Computed values

SevenNet-l3i5+D3(BJ) (machine-learned potential) predicts that Li$_{2}$NiMn$_{3}$O$_{8}$ (space group R$\bar{3}$m) (-0.5% (0001) biaxial strain) (remark: not the ground state) has a strain energy of 0.372 meV per atom and an average in-plane stress (tensile positive) of -1.207 GPa.

r²SCAN gives Na$_{4}$VNi$_{3}$O$_{8}$ (space group R$\bar{3}$m) a maximum atom-resolved spin moment of 1.420 μB.

PET-MAD-S 1.6+D3(BJ) (machine-learned potential) predicts that Cs$_{2}$SnBr$_{3}$I$_{3}$ (space group Fmm2) (+0.75% (001) biaxial strain) has a volume per atom of 39.5 Å³ per atom.

PBE0 gives GaBAs$_{2}$ (space group P$\bar{4}$m2) (P = 4 GPa) a theoretical E$_{g}$ (direct) of 1.988 eV.

TPSS predicts that MgZn$_{2}$In$_{2}$O$_{6}$ (space group R3m) ((0001) biaxial strain, ε$_{∥}$ = +2.4%, ε$_{⊥}$ = 0) has an effective mass of electrons of 0.18 mₑ.

rev-vdW-DF2 predicts that AlBN$_{2}$ (space group Amm2) has a volume per atom of 10.6 Å³ per atom.

PBE gives Fe$_{9}$Au$_{2}$Ga$_{10}$ (space group C2/m) a magnetic moment of 0.87 Bohr magnetons per atom.

r²SCAN predicts that Co5Pt2Cu (space group P3m1) (+1% biaxial strain in the (0001) plane) has a density of states N(E) averaged over approximately E$_{F}$ ± 0.2 eV of 0.817 states/eV per atom, a spin polarization near E$_{F}$ of -64.95 % and a maximum atom-resolved spin moment of 2.075 μB.

r2SCAN+D3(BJ)-ATM gives Nb$_{3}$Mo$_{3}$C$_{2}$N$_{4}$ (space group P$\bar{3}$m1) a theoretical bandgap of 0.00 eV.

PBEsol gives NiCuAl2 (space group Imm2) (+0.5% uniaxial strain along [001]) a density of states N(E) averaged over approximately E$_{F}$ ± 0.2 eV of 0.380 states/eV per atom, a Fermi velocity averaged over the Fermi surface of 6.690 10⁵ m/s and a strain energy of 0.075 meV per atom.

LDA predicts that ordered SnSe$_{0.5}$Te$_{0.5}$ (space group Amm2) ((001) biaxial strain, ε$_{∥}$ = +3%, ε$_{⊥}$ = 0) (remark: doubtful) has a theoretical E$_{g}$ (direct) of 0.469 eV.

PET-OMat-S (machine-learned potential) predicts that SnGeSiN$_{4}$ (space group Pm) has a θ$_{D}$^el of 456.2 K.

PBEsol gives rocksalt ZrAs (+1% (001) biaxial strain) (remark: doubtful) a strain energy of 3.874 meV per atom.

LDA gives PdPTe (space group Cm) (+2% axial strain in the [100] direction) a volume per atom of 19.3 Å³ per atom.

SevenNet-l3i5 (machine-learned potential) predicts that In$_{2}$GaAsN$_{4}$ (space group I$\bar{4}$) has a C$_{11}$ of 155.8 GPa, a C$_{12}$ of 114.4 GPa, a C$_{13}$ of 107.2 GPa, a C$_{33}$ of 165.4 GPa and a C$_{44}$ of -193.7 GPa.

LDA predicts that Bi$_{2}$Te$_{3}$ (space group R$\bar{3}$m) has a theoretical bandgap of 0.18 eV. Experiment gives it a band gap of 0.15 eV (rhombohedral tetradymite, spectroscopy).